compound & space group & theory & compressional wave velocity v$_p$ [km s⁻¹] & shear sound velocity [km s⁻¹] & Debye temperature [K] & experiment \\
\hline
erbium aluminum garnet (Er$_3$Al$_5$O$_{12}$) & - & vdW-DF2 & 7.10 & 4.15 & 610 & Debye temperature 630 K \\
chalcopyrite CuInS$_2$ & - & AM05 & 4.77 & 2.40 & 287 & Debye temperature 273 K (roquesite, extrapolated to 0 K) \\
B1 NaF & - & DFT-r2SCAN & 5.99 & 3.54 & 507 & longitudinal speed of sound 5.67 km/s (298 K), transverse speed of sound 3.323 km/s (NaCl structure, polycrystal, derived from elastic constants and density, VRH average), Debye temperature 474.5 K (rock salt, from elastic constants) \\
AlB2-type CrB$_2$ & - & LAK & 10.2 & 6.50 & 1054 & Debye temperature 570 K (calorimetric, low temperature, acoustic modes only convention, low-temperature heat capacity) \\
B6 Yb1 & #221 & BLYP & 6.83 & 3.88 & 546 & Debye temperature 763 K \\
B1 C1 Mo2 & #63 & revTPSS & 8.33 & 4.80 & 728 & Debye temperature 529 K (orthorhombic, calorimetric, counted per Mo atom only) \\
rhombohedral S & R-3 & BEEF-vdW & 2.28 & 1.27 & 133 & S (orthorhombic, Fddd): Debye temperature 165 K (0 to 10 K, calorimetric) \\
Pd & - & DFT-r2SCAN & 4.68 & 2.20 & 297 & longitudinal speed of sound 4540 m/s, or 4.54 km/s (fcc, 293 K), transverse speed of sound 1900 m/s (fcc), Debye temperature 274 K (bulk value) \\
C2 Si1 Ti3 & #194 & SCAN & 9.36 & 5.75 & 827 & longitudinal speed of sound 9.14 km/s (polycrystal), transverse speed of sound 5570 m/s, or 5.57 km/s (312 MAX phase), Debye temperature 784 K (polycrystal, from elastic constants, ultrasonic pulse-echo) \\
La3 Se4 & #220 & vdW-DF2 & 3.44 & 1.45 & 157 & Debye temperature 195 K (calorimetric) \\
zinc-blende HgSe & - & PBE+D3 & 2.87 & 1.26 & 134 & Debye temperature 151 K \\
rock-salt ZrC & - & DFT-r2SCAN & 8.37 & 5.12 & 714 & longitudinal speed of sound 8.24 km/s (298 K), Debye temperature 587 K (diffraction) \\
Mn5Si3-type Zr$_5$Si$_3$ & - & vdW-DF3-opt2 & 6.47 & 3.79 & 468 & Debye temperature 434 K (calorimetric, low-temperature specific heat) \\
half-Heusler ZrCoSb & - & r²SCAN+D3 & 5.74 & 3.30 & 413 & longitudinal speed of sound 5.488 km/s (half-Heusler, ceramic), transverse speed of sound 3.192 km/s, Debye temperature 376 K (polycrystal, 96% dense, from elastic constants, from pulse-echo sound velocities) \\
K4Si23 & Pm-3n & r²SCAN+D3 & 8.18 & 4.97 & 603 & Debye temperature 577 K (type-I clathrate) \\
TiFe & Pm-3m & revTPSS & 7.30 & 4.11 & 582 & Debye temperature 529 K (CsCl type, Mossbauer lattice temperature from 78-295 K slope, bare Fe atom mass assumed, 57Fe Mossbauer recoil-free fraction) \\
rock-salt NaI & - & DFT-PBEsol & 2.78 & 1.56 & 159 & longitudinal speed of sound 2.72 km/s (298 K), transverse speed of sound 1.518 km/s (NaCl structure, polycrystal, derived from elastic constants and density, VRH average), Debye temperature 164 K (cubic, single crystal) \\
PbTaSe2 & P-6m2 & vdW-DF-cx & 3.18 & 1.48 & 142 & Debye temperature 161 K (from the low-temperature heat capacity, on a single crystal) \\
AlB2-type TaB$_2$ & #191 & DFT (LDA) & 7.04 & 4.18 & 664 & Debye temperature 545 K \\
cubic perovskite BaSnO$_3$ & - & revPBE & 5.90 & 3.52 & 472 & longitudinal speed of sound 6373 m/s, or 6.373 km/s (cubic, ceramic, ultrasonic pulse-echo), transverse speed of sound 3814 m/s (cubic, ceramic, about 95% dense, ultrasonic pulse-echo), Debye temperature 497 K (single crystal, calorimetric, flux-grown, undoped) \\
wurtzite InN & P63mc & AM05 & 5.47 & 2.83 & 378 & Debye temperature 660 K (calorimetric, fit over narrow temperature range, heat capacity Debye fit) \\
Ba-I & - & optB88-vdW & 2.15 & 1.25 & 101 & longitudinal speed of sound 2080 m/s (bcc, 293 K), transverse speed of sound 1160 m/s (W type (bcc)), Debye temperature 110 K (compiled low-temperature limit) \\
cubic perovskite BaIrO$_3$ & - & r²SCAN+rVV10 & 5.48 & 2.86 & 406 & BaIrO3 (3C): Debye temperature 335 K (calorimetric, low-temperature specific heat) \\
α-WC & - & rev-vdW-DF2 & 7.06 & 4.28 & 642 & longitudinal speed of sound 7060 m/s (ceramic, hot-pressed armor-grade), transverse speed of sound 4.18 km/s (ultrasonic), Debye temperature 493 K (calorimetric) \\
beta-SiC & - & BLYP & 12.0 & 7.80 & 1147 & longitudinal speed of sound 11.2 km/s (cubic), Debye temperature 1200 K (3C); SiC (phase not stated): transverse speed of sound 7.3 km/s \\
beta-pyrochlore KOs$_2$O$_6$ & - & vdW-DF3-opt2 & 6.06 & 3.51 & 475 & Debye temperature 280 K (β-pyrochlore) \\
Ba1 Mn2 P2 & #139 & optB86b-vdW & 5.32 & 2.99 & 373 & Debye temperature 348 K (ThCr2Si2-type tetragonal, single crystal, calorimetric, low-temperature heat capacity) \\
Si & - & DFT-r2SCAN & 9.05 & 5.47 & 659 & longitudinal speed of sound 9050 m/s (average value), transverse speed of sound 5.41 km/s, Debye temperature 640 K \\
rock-salt LiCl & - & BLYP & 5.08 & 2.88 & 358 & longitudinal speed of sound 5.256 km/s (rock salt, 295 K, Hill average of measured single-crystal constants, ultrasonic pulse), transverse speed of sound 3.108 km/s (rock salt, 300 K, Hill average of measured single-crystal constants, ultrasonic pulse), Debye temperature 422 K \\
Te1 Zn1 & - & rev-vdW-DF2 & 3.68 & 2.00 & 215 & longitudinal speed of sound 3.8 km/s (298 K), Debye temperature 220 K \\
As2 Ba1 Mn2 & #139 & SCAN & 4.00 & 2.31 & 267 & Debye temperature 246 K (tetragonal ThCr2Si2-type, calorimetric, low-temperature heat capacity) \\
In4 Se3 & #58 & LAK & 2.86 & 1.69 & 174 & longitudinal speed of sound 3.15 km/s (polycrystal, ultrasonic measurement), transverse speed of sound 1.81 km/s (polycrystal, ultrasonic measurement), Debye temperature 198 K (from elastic constants, ultrasonic pulse-echo) \\